Calculated properties

PbFCl-type ClEuO [No. 129], F replacing O (F_O), 1 of 8 replaced; DFT (PBEsol); a 3.931 angstrom; lattice constant c 6.728 angstrom; doped-site bond distance d_avg, averaged over the 4 nearest neighbours 2.388 angstrom; change in cell volume per atom 0.999 %
NbWCo4 [P-3m1], Fe substituting for Co (site 1 of 3), 1 in 24; r2SCAN meta-GGA; a 4.754 angstrom; lattice constant c 7.765 angstrom; doped-site bond distance d_avg, averaged over the 6 nearest neighbours 2.410 angstrom; change in cell volume per atom 5.059 %
BaNiO3 [P63mc], Zn substituting for Ni, 1 in 6; DFT (PBEsol); a 5.585 angstrom; lattice constant c 4.837 angstrom; doped-site bond distance d_avg, averaged over the 6 nearest neighbours 2.027 angstrom; change in cell volume per atom 0.867 %
kesterite Cu2Se4SnZn; r2SCAN meta-GGA; a 5.698 angstrom; lattice constant c 11.38 angstrom; vs lab value: a = 5.68, c = 11.36 Å
AgPdV2 [No. 12]; r2SCAN meta-GGA; a 5.322 angstrom; cell parameter along the b axis 5.331 angstrom; lattice constant c 4.074 angstrom; crystal density 9.084 g/cc; average nearest-neighbour interatomic distance 2.661 angstrom; mean nearest-neighbour (NN) distance of silver for a coordination number of 12 2.737 angstrom
AsCuSr [No. 194], Zn replacing Cu (Zn_Cu), 1 of 8 replaced; r2SCAN meta-GGA; a 4.228 angstrom; lattice constant c 8.726 angstrom; doped-site bond distance d_avg, averaged over the 3 nearest neighbours 2.474 angstrom; change in cell volume per atom 0.959 %
AsCu5Sn [No. 123]; r2SCAN meta-GGA; a 4.042 angstrom; lattice constant c 6.242 angstrom
GeS2 [No. 122], Ru replacing Ge (Ru_Ge), 1 of 10 replaced; HSE06 hybrid DFT; a 5.717 angstrom; lattice constant c 9.075 angstrom; doped-site bond distance d_avg, averaged over the 4 nearest neighbours 2.203 angstrom; change in cell volume per atom 0.181 %
Ga2PtRh3 [No. 10]; r2SCAN meta-GGA; a 4.540 angstrom; cell parameter along the b axis 2.847 angstrom; lattice constant c 6.552 angstrom
Cu2CoSiO5 [C2/m], Cr substituting for Co, 1 in 4; r2SCAN meta-GGA; a 9.409 angstrom; cell parameter along the b axis 6.221 angstrom; lattice constant c 7.982 angstrom; doped-site bond distance d_avg, averaged over the 6 nearest neighbours 2.018 angstrom; change in cell volume per atom 0.693 %
Mn2ZnGa9 [Cm], close pair; DFT (PBEsol); a 8.846 angstrom; cell parameter along the b axis 8.899 angstrom; lattice constant c 9.621 angstrom; minimum Zn–Zn separation 2.607 angstrom
AlNbO6Sr2 [No. 225], Mo replacing Nb (Mo_Nb), 1 of 4 replaced; DFT (PBEsol); a 7.753 angstrom; doped-site bond distance d_avg, averaged over the 6 nearest neighbours 1.957 angstrom; change in cell volume per atom -0.481 %
SrNiSi2 [R-3m], As substituting for Si, 1 in 16; r2SCAN meta-GGA; a 3.911 angstrom; lattice constant c 17.20 angstrom; doped-site bond distance d_avg, averaged over the 6 nearest neighbours 2.566 angstrom; change in cell volume per atom 0.242 %
ordered Ga0.5Al0.5O [No. 166], Pb replacing Al (Pb_Al), dopant: Pb, 25%; r2SCAN meta-GGA; a 2.940 angstrom; lattice constant c 19.15 angstrom; doped-site bond distance d_avg, averaged over the 6 nearest neighbours 2.116 angstrom; change in cell volume per atom 16.07 %
tetragonal SrTiO3 [I4/mcm], Na substituting for Sr, 1 in 8; DFT (PBEsol); a 5.494 angstrom; lattice constant c 7.777 angstrom; doped-site bond distance d_avg, averaged over the 12 nearest neighbours 2.782 angstrom; change in cell volume per atom -0.145 %
inverse Heusler Mn2CoAl [F-43m]; DFT (PBEsol) (remark: doubtful); a 5.646 angstrom; crystal density 7.226 g/cc; average nearest-neighbour interatomic distance 2.445 angstrom; mean nearest-neighbour (NN) distance of cobalt for a coordination number of 8 2.445 angstrom; vs lab value: a = 5.798 Å (polycrystal, powder X-ray diffraction)
CuF2O2Sr2 [No. 69]; r2SCAN meta-GGA; a 5.588 angstrom; cell parameter along the b axis 5.595 angstrom; lattice constant c 12.82 angstrom; crystal density 5.115 g/cc; average nearest-neighbour interatomic distance 2.260 angstrom; mean nearest-neighbour (NN) distance of strontium for a coordination number of 8 2.547 angstrom
ordered CdS0.5Se0.5 [No. 122]; HSE06 hybrid DFT; a 6.016 angstrom; lattice constant c 12.01 angstrom
Cr3MgS8V [No. 160], Sn replacing Cr (Sn_Cr), 1 of 6 replaced; r2SCAN meta-GGA; a 7.186 angstrom; lattice constant c 17.03 angstrom; doped-site bond distance d_avg, averaged over the 6 nearest neighbours 2.546 angstrom; change in cell volume per atom 3.384 %
Ag2BeGeSe4 [No. 82], S replacing Se (S_Se), 1 of 16 replaced; r2SCAN meta-GGA; a 5.922 angstrom; lattice constant c 10.40 angstrom; doped-site bond distance d_avg, averaged over the 4 nearest neighbours 2.372 angstrom; change in cell volume per atom -0.919 %
CaSnZn2O4 [Pmm2]; HSE06 hybrid DFT; a 3.560 angstrom; cell parameter along the b axis 7.085 angstrom; lattice constant c 5.152 angstrom; crystal density 4.518 g/cc; average nearest-neighbour interatomic distance 2.051 angstrom; mean nearest-neighbour (NN) distance of zinc for a coordination number of 4 2.013 angstrom
GeHfSe [No. 129]; r2SCAN meta-GGA; a 3.708 angstrom; lattice constant c 8.215 angstrom; crystal density 9.707 g/cc; average nearest-neighbour interatomic distance 2.738 angstrom; minimum nearest-neighbour distance 2.622 angstrom; vs lab value: a = 3.69, c = 8.2 Å, density = 9.8 g/cm³ (tetragonal, X-ray density from lattice parameters)
Co9NbTiW [No. 38]; r2SCAN meta-GGA; a 3.568 angstrom; cell parameter along the b axis 5.041 angstrom; lattice constant c 15.13 angstrom
PPd3Sr [No. 6], C replacing P (C_P), 1 of 6 replaced; r2SCAN meta-GGA; a 4.375 angstrom; cell parameter along the b axis 4.357 angstrom; lattice constant c 4.843 angstrom; doped-site bond distance d_avg, averaged over the 6 nearest neighbours 2.120 angstrom; change in cell volume per atom -2.316 %
Mg4IrZn [I4/mcm], Cu substituting for Ir, 1 in 8; r2SCAN meta-GGA; a 6.441 angstrom; lattice constant c 11.04 angstrom; doped-site bond distance d_avg, averaged over the 10 nearest neighbours 2.722 angstrom; change in cell volume per atom 0.125 %
Ti2Ni-type Hf2Rh; r2SCAN meta-GGA; a 12.31 angstrom; vs lab value: a = 12.324 Å (Ti2Ni type, X-ray diffraction)
RbSb [No. 19]; HSE06 hybrid DFT; a 7.249 angstrom; cell parameter along the b axis 7.471 angstrom; lattice constant c 12.95 angstrom; vs lab value: a = 7.197, b = 7.315, c = 12.815 Å (diffraction, on the paper's own axes)
L12 Ir3Ta [No. 221], Mn replacing Ir (Mn_Ir), 1 of 24 replaced; DFT (PBEsol); a 3.877 angstrom; doped-site bond distance d_avg, averaged over the 12 nearest neighbours 2.721 angstrom; change in cell volume per atom -0.477 %
GeLa2MgO6 [No. 148], Cd replacing Mg (Cd_Mg), 1 of 4 replaced; HSE06 hybrid DFT; a 5.571 angstrom; lattice constant c 13.40 angstrom; doped-site bond distance d_avg, averaged over the 6 nearest neighbours 2.201 angstrom; change in cell volume per atom 2.859 %
BrCs2I5Ta [No. 107], Se replacing Br (Se_Br), 1 of 4 replaced; r2SCAN meta-GGA; a 8.214 angstrom; lattice constant c 11.48 angstrom; mean shortest interatomic distance from the doping site 2.318 angstrom; change in cell volume per atom 0.172 %
Ag2CuLa4Mg [No. 12]; r2SCAN meta-GGA; a 9.376 angstrom; cell parameter along the b axis 5.401 angstrom; lattice constant c 9.276 angstrom; crystal density 6.456 g/cc; average nearest-neighbour interatomic distance 3.147 angstrom; mean nearest-neighbour (NN) distance of copper for a coordination number of 8 3.173 angstrom
TaSnS3Se [P3m1], Cl substituting for S (site 2 of 3), 1 in 12; r2SCAN+D3(BJ); a 3.559 angstrom; lattice constant c 12.07 angstrom; doped-site bond distance d_avg, averaged over the 3 nearest neighbours 2.703 angstrom; change in cell volume per atom 1.344 %